HSE06+D3 gives orthorhombic BiB31N32 (No. 44) a density of 2.79 g/cm³ and an energy above competing phases of 224 meV/atom.
derived from the study of a defect (r2SCAN, against HSE06's band edges), and from the study of self-trapping (r2SCAN, with the carrier's self-interaction removed) gives double perovskite Ba2YSbO6 a cost of replacing a hole by a proton of -0.98 eV.
a hydrogen-like model (on r2SCAN's band mass) gives a Sn_i center in orthorhombic scandium selenide Sc2Se3 (No. 70) (remark: a hydrogen-like estimate) a defect's donor level, below the conduction-band bottom of 0.02 eV and a defect's deepest level, from the nearer band edge of 0.06 eV.
r2SCAN meta-GGA gives rhombohedral erbium copper selenide ErCu3Se3 (No. 148) (nonmagnetic calculation) an energy of formation of -0.87 eV per atom.
r2SCAN meta-GGA gives SrGa4O7 (C2/c) a volume of 14.2 Å³ per atom. When SrGa4O7 (C2/c) is measured, the volume is 14.11 Å³/atom (diffraction).
the study of doping limits (r2SCAN, against HSE06's band edges) gives tetragonal zinc indium aluminum telluride ZnInAlTe4 (No. 82) a n-type doping limit below the conduction-band bottom of 0.36 eV, a p-type doping limit above the valence-band top of 0.61 eV and a higher doping limit of 0.61 eV.
r2SCAN meta-GGA gives a (010)-oriented surface of monoclinic Cu2ZnSiTe3S (No. 8) a surface energy of 0.49 J/m².
HSE06 hybrid DFT gives rhombohedral thallium zinc gallium oxide TlZn3GaO6 (No. 160) a calculated least direct gap of 2.03 eV.
r2SCAN meta-GGA predicts that a (111)-oriented surface of cubic Pd-Pb compound Pd3Pb (No. 221) has an adsorption energy of H by r2SCAN of -0.76 eV, an adsorption energy of S by r2SCAN of -1.063 eV and an adsorption energy of H less that of S by r2SCAN of 0.30 eV.
r2SCAN+rVV10 gives the (311) surface of Sr4Nb5O15 (C2/m) a surface energy of 1.53 J/m².
r2SCAN+rVV10 predicts that orthorhombic sodium copper titanium sulfide NaCuTiS3 (No. 62) has a shear modulus of 26 GPa and a Young's modulus of 66 GPa.
r2SCAN meta-GGA predicts that Sc6Mg2O (Fm-3m) (remark: the magnetic order is undecided) has a largest atomic moment of 0.09 μB, a magnetisation of 0.07 T, a size of the spin polarisation at Fermi level of 22 % and a lead of parallel spins over the best other order of 1 meV per magnetic atom.